First-principles data

With r²SCAN+rVV10, we obtain for Fr5PaO5 (C2/m) an atomic volume of 26 Å³/atom.
With DFT (r2SCAN), we obtain for Mg2PdZn3 (R-3m) a shortest Zn–Zn bond length of 2.54 Å, a distance between the nearest palladium and zinc atoms of 2.60 Å and a distance between the nearest magnesium and palladium atoms of 2.97 Å.
Experiment gives SiO2 (P3221) a volume of 12.56 Å³/atom (diffraction). With DFT (r2SCAN), we obtain for SiO$_2$ (silica) (Ia$\bar{3}$d, No. 230) an atomic volume of 14 Å³/atom.
With r²SCAN+rVV10, we obtain for C5H16Cl2O9P2Zn (P-1) a distance between the nearest hydrogen and oxygen atoms of 0.97 Å, a distance between the nearest hydrogen and carbon atoms of 1.09 Å, a distance between the nearest carbon and oxygen atoms of 1.45 Å, a distance between the nearest phosphorus and oxygen atoms of 1.49 Å, a distance between the nearest carbon and chlorine atoms of 1.79 Å and a distance between the nearest zinc and oxygen atoms of 2.05 Å.
With DFT (r2SCAN), we obtain for La$_{12}$Ga$_6$C (R$\bar{3}$, No. 148) an average Bader volume per La atom of 29.7 Å^3, an average Bader volume per Ga atom of 35.4 Å^3 and an average Bader volume per C atom of 17.1 Å^3.
With DFT (r2SCAN), we obtain for PdAu$_2$Zn (P4/mmm, No. 123) a wavelength of the dip in reflectivity of 420 nm and a reflectance at the dip of 48 %.
With DFT (r2SCAN), we obtain for Sc$_5$Ru (C2/m, No. 12) an elastic tensor component C$_{11}$ of 118 GPa, an elastic tensor component C$_{12}$ of 37.8 GPa, an elastic tensor component C$_{13}$ of 39.5 GPa, an elastic tensor component C$_{22}$ of 158 GPa, an elastic tensor component C$_{23}$ of 43.2 GPa and an elastic tensor component C$_{33}$ of 97.8 GPa.
With DFT (r2SCAN), we obtain for Sr3Mg2Zn4 (C2/m) a hyperbolic window width of 0.00 eV and an average interband ε₂ between 800 and 2500 nm of 42.
With r²SCAN+rVV10, we obtain for Sc$_2$ZrTe$_4$ (C2/m, No. 12) a bulk modulus B of 55 GPa.
With r²SCAN shifted to the HSE06 gap, we obtain for KNaNbOF5 (Pna21) a static refractive index n(0) of 1.51, a high-frequency dielectric constant of 2.28, a n(589 nm) of 1.53, an optical birefringence (λ → ∞) of 0.090, a 589 nm birefringence of 0.097 and an Abbe's number of 54.
With r²SCAN+rVV10, we obtain for CuSiO$_3$ (copper metasilicate) (Pmma, No. 51) a bulk-to-shear modulus ratio of 2.04, a longitudinal sound velocity of 4.95 km s⁻¹, a shear sound velocity of 2.70 km s⁻¹, a mean acoustic wave velocity of 3.01 km s⁻¹, a Debye temperature of 400 K and a glass limit of κ$_{lat}$ of 1.2 W/(m·K).
Calculations on Fe2Ni2Ga (R-3m) with DFT (r2SCAN) yield a CIELAB lightness L* of 79, a CIELAB red-green coordinate a* of -1, a b* value of 1 and a C*$_{ab}$ of 2.